1. IrSi (iridium monosilicide) (P21/c), biaxial ε_∥ = +1.2%, (001) plane: DFT-HSE06 volume per atom 13.7 Å3/atom [measured: unstrained IrSi (Pnma): volume 13.99 Å³/atom (diffraction)]
2. Al4NiPtAgCo (Pmmm): DFT-r2SCAN (remark: doubtful: it includes the strain energy of another functional's geometry) heat of formation -0.55 eV atom⁻¹
3. AlZn7Eu2 (P-4m2): DFT-r2SCAN volume per atom 19.2 Å3/atom
4. NiNb2O6 (nickel(II) niobate) (P42/mnm): r²SCAN+rVV10 heat of formation -2.57 eV atom⁻¹
5. Al9PdAg5 (R3), biaxial ε_∥ = +2.4%, (10-10) plane: DFT-r2SCAN near-Fermi-level density of states (DOS, window half-width ≈ 0.4 eV) 0.267 states/eV per atom, strain energy 10.22 meV atom⁻¹, average of the two in-plane principal stresses (tension taken as positive) 3.674 GPa
6. FePbGe (P4/mbm): MS-PBEl near-Fermi-level density of states (DOS, window half-width ≈ 0.4 eV) 0.523 states/eV per atom, spin polarization near the Fermi level -11.90 %, largest on-site spin moment 2.501 μB
7. AlRh2W (P4/mmm), biaxial ε_∥ = -2%, (100) plane: DFT-r2SCAN volume per atom 13.5 Å3/atom
8. Al4BP5 (R3m): r²SCAN+SOC hole eff. mass (directional harmonic avg.) 0.374 m₀